Calculated properties

CuCaO2 (Cmmm, No. 65) | PBEsol | density of states within about 0.4 eV of the Fermi energy: 0.333 states/eV per atom | Voigt–Reuss–Hill shear modulus: 51.66 GPa | E_VRH: 135.3 GPa | νH: 0.309 | longitudinal sound speed in the polycrystalline material: 6.275 km/s | vt (polycrystal): 3.297 km/s
ZnAl5S8 (I-4m2), neutral Zn-on-S antisite (next to 3 Al and 1 Zn), 28-atom cell | rev-vdW-DF2 | density of states within about 0.4 eV of the Fermi energy: 0.189 states/eV per atom
CaFe4Al8 (I4/mmm) | r2SCAN+rVV10 | density of states within about 0.4 eV of the Fermi energy: 0.450 states/eV per atom | spin polarization near the Fermi level: -37.11 % | highest spin moment of any atom: 2.139 μB [lab value: ordered moment = 0.714 μB (for Fe, 4 K, neutron powder diffraction)]
anti-Th3P4-type Yb4As3, V_{Yb}^{×} center, 28-atom host supercell | PBEsol | density of states within about 0.4 eV of the Fermi energy: 0.655 states/eV per atom
AlCuGe (F-43m, No. 216) | HSE06 | density of states within about 0.4 eV of the Fermi energy: 0.211 states/eV per atom
MoW5Ta (Fmm2, No. 42), vanadium dopant on a W site (site 1 of 5), 20% V doping | HSEsol | density of states within about 0.4 eV of the Fermi energy: 0.422 states/eV per atom
Zr7Te (Fm-3m), Br substituting for Te, 1 in 4 | LDA | density of states within about 0.4 eV of the Fermi energy: 1.253 states/eV per atom
CoNiAs (Pnma), neutral Ni-on-As antisite, 24-atom cell | v2-sregTM | density of states within about 0.4 eV of the Fermi energy: 0.710 states/eV per atom | spin polarization near the Fermi level: -27.25 % | total spin magnetic moment of the cell: 4.512 μB | highest spin moment of any atom: 0.921 μB
BiCo2O6 (P-31m, No. 162) | HSE06 | density of states within about 0.4 eV of the Fermi energy: 0.231 states/eV per atom | spin polarization near the Fermi level: -88.69 % | highest spin moment of any atom: 0.305 μB
In2Cu17 (R-3m, No. 166), Pb_{In} center, 1-in-4 replacement | r2SCAN | density of states within about 0.4 eV of the Fermi energy: 0.333 states/eV per atom
Sn3AlZr5 (P63/mcm, No. 193), V_{Sn}^{×} center, 36-atom host supercell | r2SCAN | density of states within about 0.4 eV of the Fermi energy: 0.699 states/eV per atom
PdScLa2O6 (C2/m, No. 12), H_{i}^{×} center, 30-atom host supercell | HSE06 (remark: doubtful: the average over energy may be far from the value at the Fermi level itself, and can even change the other way) | density of states within about 0.4 eV of the Fermi energy: 0.160 states/eV per atom
Tl3Ca (Pm-3m, No. 221), B_{i}^{×} center, 32-atom host supercell | r2SCAN | density of states within about 0.4 eV of the Fermi energy: 0.519 states/eV per atom
ordered In0.75Al0.25As (R-3m, No. 166), Al_{In}^{×} center (site 1 of 2), 32-atom host supercell | PBEsol | density of states within about 0.4 eV of the Fermi energy: 0.461 states/eV per atom
ordered HfS1.2Se0.4Te0.4 (Cm, No. 8), vanadium dopant on a Hf site (next to 4 S, 1 Se and 1 Te), 1-in-10 replacement | rVV10 (remark: doubtful: it relaxed to a cell whose proportions differ from the given one's by over 8%) | density of states within about 0.4 eV of the Fermi energy: 0.208 states/eV per atom | spin polarization near the Fermi level: 50.09 % | total spin magnetic moment of the cell: 1.871 μB | highest spin moment of any atom: 1.627 μB
ZrTiSe3Te (P3m1), Nb substituting for Ti, 1 in 4 | HSE06+D3(BJ) | density of states within about 0.4 eV of the Fermi energy: 0.238 states/eV per atom
Ti2Ir6B (Fm-3m), Nb substituting for Ti, 1 in 8 | HSE06 | density of states within about 0.4 eV of the Fermi energy: 0.301 states/eV per atom
Hf2CSe (R3m, No. 160), Mo_{Hf} center (site 1 of 2), 1-in-14 replacement | PBEsol | density of states within about 0.4 eV of the Fermi energy: 0.277 states/eV per atom
Mo3TiS7Se (Pm, No. 6), V_{Mo}^{×} center (next to 4 S and 2 Se), 24-atom host supercell | TM (remark: doubtful: the cell, or its vacuum, may be too small for this result) | density of states within about 0.4 eV of the Fermi energy: 0.473 states/eV per atom
discandium carbide (P-3m1, No. 164) | HSE06 | density of states within about 0.4 eV of the Fermi energy: 0.551 states/eV per atom
Sc2AgGa (Fm-3m) | r2SCAN | density of states within about 0.4 eV of the Fermi energy: 0.697 states/eV per atom
RuMnTiSi (F-43m, No. 216), Zn_{Si} center, 1-in-8 replacement | HSE06 | density of states within about 0.4 eV of the Fermi energy: 0.225 states/eV per atom | spin polarization near the Fermi level: -54.88 % | total spin magnetic moment of the cell: 9.992 μB | highest spin moment of any atom: 3.413 μB
Cu4PtIr3 (C2/m, No. 12), Au_{Cu} center (next to 6 Cu and 6 Ir), 1-in-16 replacement | PBEsol | density of states within about 0.4 eV of the Fermi energy: 1.103 states/eV per atom
Ni12Y2P7 (P-6, No. 174), Cl_{P} center (3-fold site), 1-in-14 replacement | PBEsol | density of states within about 0.4 eV of the Fermi energy: 0.577 states/eV per atom